DFT results

## triclinic K11InP4O16 in P1
r2SCAN+rVV10 results
density: 2.95 g/cm³
energy above competing phases: 20 meV/atom
cohesive energy: 4.63 eV/atom

## rhombohedral B7O3N5 in R3m
r2SCAN meta-GGA results
computed least direct gap: 3.74 eV

## cubic Bi4Ag3La3 in I-43d
r2SCAN+rVV10 results
volume: 27.7 Å³/atom

## monoclinic In27Rb8Sb19 in C2
r2SCAN+rVV10 results
density: 5.43 g/cm³
energy above competing phases: 13 meV/atom
cohesive energy: 2.73 eV/atom
states at Fermi level: 0.05 per eV per atom

## orthorhombic Nb2MgO6 in Pbcn
a fit to the RPA's screening (on r2SCAN's bands) results
inverse range of the screening: 1.42 Å⁻¹

## orthorhombic CoReY in Imma
r2SCAN meta-GGA results
bulk modulus: 145 GPa

## orthorhombic HgCs2Ge in Cmcm
r2SCAN meta-GGA results
bulk modulus: 14 GPa

## trigonal Rh2Li3Ge in P-3m1, spin-orbit: if heavy
r2SCAN meta-GGA results
resistivity at 300 K of a square wire 8 nm wide in r2SCAN, with any correction for spin-orbit coupling: 35.0 μΩ cm

## cubic Bi2BaKO6 in Fm-3m
r2SCAN+rVV10, from the optical spectrum results
plasma energy of the free electrons: 4.01 eV

## MgMnPt2O6 in R3
r2SCAN+U results
shear modulus: 62 GPa
Young's modulus: 167 GPa

## Li2HgSiSe4 in I-42m
r2SCAN+rVV10 results
density: 4.90 g/cm³
energy above competing phases: 13 meV/atom
cohesive energy: 3.26 eV/atom

## trigonal Zr3Hf2N4 in P-3m1
r2SCAN meta-GGA results
ratio of the second-greatest to the greatest of the three principal plasma energies: 1
share of sunlight that a flat surface absorbs: 36 %
transmittance of daylight through a film 10 nm thick: 44 %
plasmonic quality −ε1/ε2 at 633 nm: 0.82
reflectance at 633 nm: 62 %
contrast of the reflectance between polarisations at 633 nm: 12 points

## tetragonal AgRb2I in P4/mmm
r2SCAN+rVV10 results
energy of formation: -0.70 eV/atom

## Be3WN4 in P-43m, temperature: 300, grain: 20
HSE06 hybrid DFT results
lattice thermal conductivity in its best direction at 300 K by the Boltzmann equation in HSE06: 57.46 W/(m K)
mean lattice thermal conductivity with one isotope of each element at 300 K by the Boltzmann equation in HSE06: 58.98 W/(m K)
share of the heat-carrying phonons' scattering that is by four-phonon collisions at 300 K by the Boltzmann equation in HSE06: 3.0 %
free path beyond which half of the heat is carried at 300 K by the Boltzmann equation in HSE06: 160.6 nm
lattice thermal conductivity along a at 300 K by the Boltzmann equation in HSE06: 57.46 W/(m K)
lattice thermal conductivity along b at 300 K by the Boltzmann equation in HSE06: 57.46 W/(m K)

## SiO2 in C2/c
DFT (PBEsol) results
volume: 12.1 Å³/atom
measured: SiO2 (P3221): volume = 13.03 Å³/atom (diffraction)

## monoclinic ScLuBr4Cl2 in C2/m
r2SCAN+rVV10 results
energy of formation: -2.16 eV/atom

## Ru2Ge in Pnma
r2SCAN meta-GGA results
net moment: 0.00 μB/atom

## Rb2PdGe2Cl12 in C2/m
r2SCAN+rVV10 results
energy of formation: -1.32 eV/atom

## cubic Be4PdLi in F-43m, spin-orbit: if heavy
r2SCAN meta-GGA results
resistivity at 300 K of a square wire 8 nm wide in r2SCAN, with any correction for spin-orbit coupling: 25.1 μΩ cm

## cubic In4AsP3 in P-43m
r2SCAN+rVV10 results
shear modulus: 32 GPa
Young's modulus: 84 GPa

## orthorhombic LiGeNbO5 in Pnma
r2SCAN+rVV10 results
net moment: 0.00 μB/atom

## tetragonal Al2AuCuTe4 in I-42m, temperature: 300
Boltzmann equation in r2SCAN results
mean lattice thermal conductivity at 300 K by the Boltzmann equation in r2SCAN: 1.11 W/(m K)
lattice thermal conductivity in its worst direction at 300 K by the Boltzmann equation in r2SCAN: 0.79 W/(m K)
ratio of the best direction's lattice thermal conductivity to the worst's at 300 K by the Boltzmann equation in r2SCAN: 1.61
mean width of the phonons, as a share of their frequency, at 300 K by the Boltzmann equation in r2SCAN: 4.20 %
share of the lattice thermal conductivity that is tunnelling between modes at 300 K by the Boltzmann equation in r2SCAN: 9.00 %

## monoclinic Sn4InSb7 in P2_1/m
r2SCAN+rVV10 results
width of the hyperbolic range of photon energy: 0.00 eV
chroma C*: 0.0
lightness L*: 94
redness a*: 0.00
yellowness b*: 0.0
least plasma energy over polarisations: 4.05 eV

## orthorhombic MgSe2 in Pnnm
r2SCAN+rVV10 results
volume: 22.9 Å³/atom

## hexagonal MoTe2 in P6_3/mmc
HSE06+D3 results
remark: without LO-TO splitting
top optical phonon: 314 cm-1
measured: highest zone-centre phonon = 290 cm⁻¹ (micro-Raman)

## Ra2LaHg2Zn in P4/mmm
r2SCAN meta-GGA results
density: 8.42 g/cm³
cohesive energy: 1.92 eV/atom
states at Fermi level: 0.672 per eV per atom

## LiMg2RuH7 in P63/mmc
r2SCAN+rVV10 results
volume: 9.1 Å³/atom
measured: volume = 9.28 Å³/atom (diffraction)

## tetragonal Mg3As2 in I4_1/acd
r2SCAN+rVV10 results
energy of formation: -0.76 eV/atom
measured: Mg3As2 (cubic, Ia-3): formation enthalpy = -421 kJ/mol

## cubic Os8Hf7Sc in Pm-3m
r2SCAN meta-GGA results
bulk modulus: 230 GPa

## Si2B2O7 in Pmn21
r2SCAN meta-GGA results
energy of formation: -2.71 eV/atom

## cubic Lu7SbSe7 in F-43m
r2SCAN meta-GGA results
ratio of the second-greatest to the greatest of the three principal plasma energies: 1
share of sunlight that a flat surface absorbs: 57 %
transmittance of daylight through a film 200 nm thick: 4 %
plasmonic quality −ε1/ε2 at 555 nm: 0.00
reflectance at 555 nm: 13 %
contrast of the reflectance between polarisations at 555 nm: 0 points

## tetragonal SnAuNi4Y5Sb4 in I-4
r2SCAN meta-GGA results
shear modulus: 55 GPa
Young's modulus: 138 GPa